Crystal  Symmetry  Method  Result  expt.
ScTa2W3Pt2  P4/mmm  PBE  crystal density 16.22 g/cm3; atomization energy per atom 7.51 eV per atom; density of states at the Fermi level 0.65 per eV per atom  -
orthorhombic VTiO4  Cmmm  r2SCAN+rVV10  crystal density 4.49 g/cm3; atomization energy per atom 6.54 eV per atom  -
orthorhombic Mn2CaBr6  Pnnm  r2SCAN+U+rVV10  mean atomic volume 28.1 Å3/atom  -
trigonal Cr2Ag3F12  P-31m  HSE06  bandgap calculated with the HSE06 hybrid functional 1.88 eV  -
tetragonal CoFe3Mn2  P4mm  r2SCAN  mean atomic volume 12.2 Å3/atom  -
KSrMn2Sb4  P4mm  PBE  mean atomic volume 29.6 Å3/atom  -
cubic NaKRbSb  F-43m  r2SCAN+rVV10  mean atomic volume 33.6 Å3/atom  -
monoclinic OsFeO4  P2/c  r2SCAN+U  maximum altermagnetic splitting ΔE_max 0.00 eV; average altermagnetic spin splitting 0.000 eV  -
LiMgP  Pnma  LAK  magnetic moment 0.00 μ_B/atom  -
orthorhombic Cu2SiTe3  C222  r2SCAN  E_f -0.09 eV per atom  -
cubic VCaO2  Fd-3m  r2SCAN  current spin polarization along the optimal direction 0.0 %; maximum altermagnetic splitting ΔE_max 0.00 eV; average altermagnetic spin splitting 0.000 eV; energy of the lowest non-altermagnetic order relative to the lowest altermagnetic order -4.9 meV per magnetic atom  -
triclinic TiCu2F8  P-1  r2SCAN+U  mean atomic volume 12.9 Å3/atom  -
rhombohedral Ni9Mg2Y  R-3m  r2SCAN  modulus of rigidity 72 GPa; Young's modulus E 186 GPa  -
Nd2O2Te  I4/mmm  r2SCAN  mean atomic volume 21.3 Å3/atom  volume 20.75 Å³/atom (diffraction)
antiperovskite K3OBr  -  r2SCAN  computed E_gap 1.36 eV  -
rhombohedral ZrLu2SrO6  R3  r2SCAN  optical dielectric constant calculated with r2SCAN 3.99  -